Calculated properties

| compound | symmetry | system | experiment | functional | remark | result |
|---|---|---|---|---|---|---|
| BaPt2Ga2 | I4/mmm | K substituting for Ba, 1 in 5 | - | vdW-DF | doubtful: it includes the strain energy of another functional's geometry | substitutional energy 1.7 eV |
| Pt$_2$SnBi | P$\bar{6}$m2 | (11$\bar{2}$0) surface plane, 8.5 Å thin film | - | HSE12s | - | calculated E$_{gap}$ 0.0 eV |
| CoRu3Ni2Ga6 | I4mm | - | - | r2SCAN meta-GGA | doubtful: it includes the strain energy of another functional's geometry | ΔH$_{mix}$ relative to Co$_2$NiGa$_3$ (P4/mmm) and Ru$_2$NiGa$_3$ (P4/mmm) -2.189 meV/atom |
| Hf$_2$NiZnN | P4/nmm | (1 0 0) surface plane, 13.6 Å thin film | - | r2SCAN meta-GGA | - | mean NN distance 2.306 Å; slab thickness d between the centres of the outermost atoms 12.84 Å; min. internuclear distance 2.041 Å |
| Cr2As | P4/nmm | Mn substituting for Cr (9-fold site), 1 in 16 | - | r2SCAN meta-GGA | doubtful | a 3.838 Å; cell parameter along the c axis 6.334 Å; doped-site bond distance d$_{avg}$, averaged over the 9 nearest neighbours 2.734 Å; change in cell volume per atom 0.470 % |
| Na$_2$SrSnI$_6$ | R3 | selenium incorporated on the iodine sublattice (site 1 of 2), 1 of 18 replaced | - | DFT (PBEsol) | - | cell spin magnetic moment 1 Bohr magnetons; maximum local spin moment 0.180 Bohr magnetons |
| TiTaNbIr | F$\bar{4}$3m | - | - | DFT (PBEsol) | - | density of states N(E) averaged over approximately E$_F$ ± 0.4 eV 0.777 states/eV per atom |
| ordered Rb$_{0.5}$K$_{1.5}$AuP | Pm | neutral gold interstitial, relative to the pure elements, supercell of 32 atoms | - | r2SCAN+D3(BJ) | doubtful | E$_{form}$ 1.7 eV |
| NbCrPt$_6$ | P4/mmm | molybdenum incorporated on the chromium sublattice, 1 of 4 replaced | - | PET-OMat-S (machine-learned potential) | - | substitutional energy 0.6 eV |
| D023 MgAg$_3$ | I4/mmm | (1 0 0) surface plane, 4.1 Å thin film | - | r2SCAN+rVV10 | doubtful | density of states N(E) averaged over approximately E$_F$ ± 0.2 eV 0.442 states/eV per atom |
| AgCuHgSiS$_4$ | I$\bar{4}$ | antimony incorporated on the sulfur sublattice, 1 of 16 replaced | - | r2SCAN meta-GGA | - | a 5.616 Å; cell parameter along the c axis 10.74 Å; doped-site bond distance d$_{avg}$, averaged over the 4 nearest neighbours 2.616 Å; change in cell volume per atom 2.247 % |
| Y$_7$Pd$_2$Se$_2$ | Imm2 | (0 1 0) surface plane, 22.7 Å thin film | - | HSE06 hybrid DFT | - | work function 3.6 eV |
| CoNiZnGe | F-43m | - | - | MACE-MPA-0 (machine-learned potential) | - | cell volume per atom 12 Å³ per atom |
| Pt$_3$Ni$_7$ | C2/m | (1 1 0) surface plane, 14.0 Å thin film | - | DFT (PBEsol) | - | density of states N(E) averaged over approximately E$_F$ ± 0.2 eV 1.626 states/eV per atom; spin polarisation near the Fermi level -59.59 %; maximum local spin moment 0.781 Bohr magnetons |
| LaAg$_4$Sn | F$\bar{4}$3m | neutral vacancy on the lanthanum sublattice, 24-atom simulation cell | - | OFR2 | - | density of states N(E) averaged over approximately E$_F$ ± 0.4 eV 0.312 states/eV per atom |
| Nb$_2$WSiGe | Pmc2$_1$ | - | - | r2SCAN meta-GGA | - | cell volume per atom 16 Å³ per atom |
| V | Im-3m | (10-11) surface, 10.2 Å film | V (Im-3m): work function = 4.3 eV | HSE06 hybrid DFT | - | work function 5.0 eV |
| In$_2$SnS | I$\bar{4}$2d | germanium incorporated on the tin sublattice, 1 of 8 replaced | - | HISS | - | calculated max. energy gap near E$_F$ 0.490 eV; calculated energy gap between occupied and unoccupied states 0.490 eV |
| Rb$_2$As$_3$ | Fmmm | neutral oxygen at an interstitial site, 30-atom host supercell, Rb-rich regime | - | DFT (PBEsol) | - | E$_{form}$ -2.0 eV |
| Au2 La1 Mg1 Zn2 (10-10) surface | P-3m1 | 7.8 Å thick film | - | DFT (PBEsol) | - | surface energy per unit area 1.2 J/m^2 |
| Y$_2$PdGa | Fm$\bar{3}$m | (1 1 0) surface plane, 9.9 Å thin film | - | r2SCAN+D3(BJ)-ATM | - | density of states N(E) averaged over approximately E$_F$ ± 0.2 eV 0.476 states/eV per atom |
| Sn2Ge2SeTe3 | R3m | - | - | DFT (PBEsol) | - | a 4.238 Å; cell parameter along the c axis 42.46 Å |
| ordered Zr$_{2.5}$Ti$_{0.5}$Pt$_2$Ni | Pm | - | - | MACE-MPA-0 (machine-learned potential) | - | Debye temperature from elastic wave velocities 237.7 K |
| La$_2$AsSe | P4/mmm | (1 1 0) surface plane, 6.1 Å thin film | - | optB88-vdW | - | density of states N(E) averaged over approximately E$_F$ ± 0.2 eV 0.460 states/eV per atom |
| ZrOsAs | P31m | neutral C interstitial, 27-atom cell | - | r2SCAN meta-GGA | - | density of states N(E) averaged over approximately E$_F$ ± 0.4 eV 0.350 states/eV per atom |
| ordered In$_{0.5}$Ga$_{0.5}$P$_{0.25}$Sb$_{0.75}$ | Amm2 | - | - | r2SCAN meta-GGA | - | cell volume per atom 30 Å³ per atom |
| Sr$_2$CdSb$_2$ | Cmc2$_1$ | (1 1 0) surface plane, 9.1 Å thin film | - | HSE12 | - | calculated E$_{gap}$ 1.4 eV |
| ZrCoBC | P4/nmm | (1 0 0) surface plane, 10.1 Å thin film | - | vdW-DF3-opt1 | - | work function 4.6 eV |
| Ca3Ir2Ga | R-3c | neutral Ir vacancy, 24-atom cell | - | r2SCAN meta-GGA | - | density of states N(E) averaged over approximately E$_F$ ± 0.4 eV 0.523 states/eV per atom |
| MnFe6Co7 | P2/m | Ag substituting for Fe (site 1 of 3), 16.7% Ag | - | r2SCAN meta-GGA | - | density of states N(E) averaged over approximately E$_F$ ± 0.4 eV 0.554 states/eV per atom; spin polarisation near the Fermi level -48.75 %; cell spin magnetic moment 30.02 Bohr magnetons; maximum local spin moment 3.333 Bohr magnetons |
| Cu$_3$ScIn$_2$O$_6$ | C2/m | - | - | r2SCAN meta-GGA | - | formation energy -1.7 eV per atom |
| Sr$_2$PtZn$_7$ | C222 | - | - | HSE06 hybrid DFT | doubtful | density of states N(E) averaged over approximately E$_F$ ± 0.4 eV 0.371 states/eV per atom |